According to PBEsol, tetragonal Ti₄As₅ [I4/m] (remark: without LO-TO splitting) has a highest zone-center phonon of 292 cm⁻¹.
At the SevenNet-0 (machine-learned potential) level, rhombohedral CuAlSn₂O₆ [R3] (remark: without LO-TO splitting) shows a highest zone-center phonon of 627 cm⁻¹.
According to r2SCAN, tetragonal ordered GaP₀.₂₅As₀.₇₅ [P4̄m2] (remark: without LO-TO splitting) has a highest zone-center phonon of 358 cm⁻¹.
According to MACE-MPA-0 (machine-learned potential), monoclinic Ba₂MgIn₃ [Cm] (at 1 GPa) (remark: without LO-TO splitting) has a highest zone-center phonon of 205 cm⁻¹.
At the vdW-DF2 level, KBeSb [P-6m2] (remark: without LO-TO splitting) shows a highest zone-center phonon of 460 cm⁻¹.
At the HSE06 level, hexagonal Be₃N₂ [P6₃/mmc] (remark: without LO-TO splitting) shows a highest zone-center phonon of 1135 cm⁻¹.
According to PBEsol, tetragonal ordered CdGe₀.₅Si₀.₅As₂ [I4̄] (remark: without LO-TO splitting) has a highest zone-center phonon of 371 cm⁻¹.
According to PBEsol, arsenopyrite-type IrN₂ ([100] axis strained by +1.5%, remaining dimensions unchanged) (remark: without LO-TO splitting) has a highest zone-center phonon of 855 cm⁻¹.
At the SevenNet-0 (machine-learned potential) level, monoclinic Si₆CSn₂Ge₃ [C2] (remark: without LO-TO splitting) shows a highest zone-center phonon of 571 cm⁻¹.
According to PBEsol, orthorhombic GaAl₂BSb₄ [Amm2] (remark: without LO-TO splitting) has a highest zone-center phonon of 484 cm⁻¹.
As measured, unstrained LuVO4 (I41/a) has a highest zone-centre phonon of 830 cm⁻¹ (Raman). At the PBEsol level, scheelite-type LuVO₄ [I4₁/a] (-1% (110) biaxial strain) (remark: without LO-TO splitting) shows a highest zone-center phonon of 836 cm⁻¹.
At the rVV10 level, trigonal TiSnPtS₆ [P3m1] (shear strain of +1.8% between the [11̄00] and [112̄0] directions) (remark: doubtful: the cells may differ in a second way, such as a distortion that only some of them made, so their differences needn't come from the stated change; without LO-TO splitting) shows a highest zone-center phonon of 350 cm⁻¹.
At the r2SCAN level, cubic CuBC₄N₄ [P4̄3m] ((001) in-plane biaxial strain of -2.4%, no out-of-plane cell relaxation) (remark: without LO-TO splitting) shows a highest zone-center phonon of 2355 cm⁻¹.
At the LDA level, rhombohedral Sn₃SeS₅ [R3] (uniaxial strain ε = -2.25% along [112̄0]) (remark: without LO-TO splitting) shows a highest zone-center phonon of 335 cm⁻¹.
According to HSE06, trigonal Pb₂CoZnO₂Se₂ [P3m1] (remark: not the ground state; without LO-TO splitting) has a highest zone-center phonon of 575 cm⁻¹.
According to EAM (force field), Ti4Ni3 [P6/mmm] (remark: without LO-TO splitting) has a highest zone-center phonon of 446 cm⁻¹.
At the PBEsol level, SnGeSi [C2/m] (-2.4% biaxial strain in the (100) plane, other dimensions held) (remark: without LO-TO splitting) shows a highest zone-center phonon of 463 cm⁻¹.
When CdS (F-43m) is measured, the highest zone-centre phonon is 246 cm⁻¹ (film, 4.1 nm, 100 K, in situ resonant Raman). At the HSE06 level, rock-salt CdS [Fm3̄m] (-1% (110) biaxial strain) (remark: without LO-TO splitting) shows a highest zone-center phonon of 149 cm⁻¹.
At the SevenNet-l3i5 (machine-learned potential) level, TiCo2Ga [Fm-3m] (remark: without LO-TO splitting) shows a highest zone-center phonon of 198 cm⁻¹.
According to PBEsol, rhombohedral SrBa₂Zn₂Ga₂ [R3̄m] (remark: without LO-TO splitting) has a highest zone-center phonon of 169 cm⁻¹.
At the PBEsol level, CuTlTe2 [I-42d] (-1% biaxial strain in the (001) plane) (remark: without LO-TO splitting) shows a highest zone-center phonon of 187 cm⁻¹.
At the SevenNet-0 (machine-learned potential) level, 2H-Au ([112̄0] axis strained by +1%, remaining dimensions unchanged) (remark: without LO-TO splitting) shows a highest zone-center phonon of 106 cm⁻¹.
According to PET-MAD-S 1.6 (machine-learned potential), rhombohedral ordered PbS₀.₂₅Se₀.₂₅Te₀.₅ [R3̄m] (remark: without LO-TO splitting) has a highest zone-center phonon of 202 cm⁻¹.
According to HSE06, YZrNi4Al2 [P-6m2] (remark: without LO-TO splitting) has a highest zone-center phonon of 345 cm⁻¹.